Calculated properties

Crystal  Space group  Functional  Volume per atom [Å3/atom]  observed
GaSi2  R-3m  DFT-r2SCAN  20.8  -
hexagonal YZrNbB₆  P6mm, #183  DFT-r2SCAN  10.4  -
cubic SrLaAlSiO₆  F4̄3m, #216  DFT-r2SCAN  10.4  -
monoclinic La₂AgAuO₆  P2/c, #13  DFT-r2SCAN  15.4  -
cubic Ra₈Sn₃Bi  Pm3̄m, #221  DFT-r2SCAN  54.0  -
CePd6O8  Cmmm  DFT-r2SCAN  12.8  -
MgNiO2  P4/mmm  r2SCAN+U  9.2  -
Sr3Mg3Pt5TiO18  P312  DFT-r2SCAN  13.9  -
cubic Ba₇Zn₆Hf₄O₂₁  F4̄3m, #216  DFT-r2SCAN  15.0  -
brookite (titanium dioxide)  -  DFT-HSE06  10.6  volume 10.72 Å³/atom (diffraction)
trigonal Ta₂MoCN₂  P3m1, #156  DFT-r2SCAN  10.7  -
tetragonal ordered Ag₄Br₀.₅Cl₀.₅  P4/nmm, #129  rev-vdW-DF2  20.1  -
tetragonal HgAl₂SiAs₄  I4̄2m, #121  DFT-HSE06  23.4  -
orthorhombic BONH₂  P2₁2₁2₁, #19  DFT-r2SCAN  6.1  -
tetragonal Co₂Be₂Si  I4/mmm, #139  DFT-PBEsol  9.1  -
tetragonal Sm₄Si₂O₇Se₃  I4₁/amd, #141  r2SCANh  16.0  -